Simulation summary

PBEsol predicts that an O-for-N substitution (next to 3 In and 3 Sc) in YScIn2N4 (space group R3m) (6.25% O doping) has a calculated largest eigenvalue gap in the neighborhood of the Fermi level of 1.000 eV and a calculated energy of the lowest unoccupied state relative to the highest occupied state of 0.000 eV. LDA predicts that ZrTiSi2 (space group Pmn2_1) has an E_form of -0.9 eV/atom. LDA predicts that a neutral S-on-Se antisite in HfZrS2Se2 (space group P-3m1) (24-atom simulation cell, with respect to the elemental phases) (remark: doubtful: it includes the strain energy of another functional's geometry) has a formation energy of -0.5 eV. PBEsol gives alpha-GeTe (space group R3m) a calculated largest eigenvalue gap in the neighborhood of the Fermi level of 0.520 eV and a calculated energy of the lowest unoccupied state relative to the highest occupied state of 0.520 eV. In the lab, it shows a band gap of 0.6 eV (distorted rock salt). PBEsol predicts that the (11-20) MnZnS2 surface (space group P3m1) (5.8 Å slab) (remark: not the ground state) has a CBM depth below vacuum of 4.6 eV. r2SCAN gives In2AlN2As (space group Pm) a N(E) within ~0.4 eV of E_F of 0.091 states/eV per atom. r2SCAN gives the (001) KAgSiO3 surface (space group C2/c) (7.5 Å slab) a CBM depth below vacuum of 2.7 eV. PET-OMAD-S (machine-learned potential) predicts that indium(III) arsenide has an aggregate compressional wave velocity V_P of 4.003 km/s, a polycrystalline transverse sound velocity of 2.173 km/s and a Debye temperature from elastic constants of 236.9 K. In the lab, InAs (F-43m) shows a longitudinal speed of sound of 4.2 km/s, a transverse speed of sound of 2.35 km/s and a Debye temperature of 251 K (zincblende, 0 K, from elastic constants).